Simulation summary

Q: What does GGA-PBE give for La2NP (R-3m) (under +1% of biaxial strain in the (0001) plane ({111} on the underlying cubic axes))?
A: The a is 4.025 Å and the c lattice constant is 19.77 Å.

Q: What does GGA-PBEsol give for GaAlN2 (P3m1)?
A: The a is 3.148 Å, the c lattice constant is 5.100 Å, the crystallographic density D$_x$ is 4.732 g/cm³, the average nearest-neighbor distance is 1.910 Å and the average distance d$_{avg}$ from Ga to the 4 nearest atoms is 1.941 Å.

Q: What does GGA-PBEsol give for Cu substituting for Co (6-fold site) in Co2PdNiGe4 (Pm) (12.5% Cu)?
A: The a is 5.454 Å, the lattice parameter b is 3.351 Å, the c lattice constant is 5.974 Å, the average bond length at the dopant site (6 nearest neighbors) is 2.443 Å and the atomic volume change ΔΩ/Ω$_0$ is 0.580 %.

Q: What does r²SCAN give for rutile-type CaBr2 (P42/mnm)?
A: The a is 6.809 Å, the c lattice constant is 4.360 Å, the crystallographic density D$_x$ is 3.284 g/cm³, the average nearest-neighbor distance is 2.897 Å and the separation of the closest pair of atoms is 2.897 Å.
In the lab, CaBr2 (Pnnm) shows a density of 3.35 g/cm³ (298 K).

Task: estimate the GGA-PBE result for GeSi$_7$ (P-43m, cubic).
Answer: a 5.508 Å

Task: estimate the r²SCAN result for chalcopyrite CdGeAs2 (I-42d).
Answer: a 5.991 Å and c lattice constant 11.28 Å
When it is measured, a = 5.93, c = 11.22 Å (experimental value quoted from earlier work).

Task: estimate the r²SCAN result for HfN$_5$Ti$_2$Zr$_2$ (C2/m, monoclinic).
Answer: a 10.46 Å, lattice parameter b 3.145 Å and c lattice constant 7.710 Å

Task: estimate the GGA-PBE result for NiCuIn (P3m1).
Answer: a 4.226 Å, c lattice constant 2.868 Å, crystallographic density D$_x$ 8.872 g/cm³, average nearest-neighbor distance 2.555 Å and separation of the closest pair of atoms 2.469 Å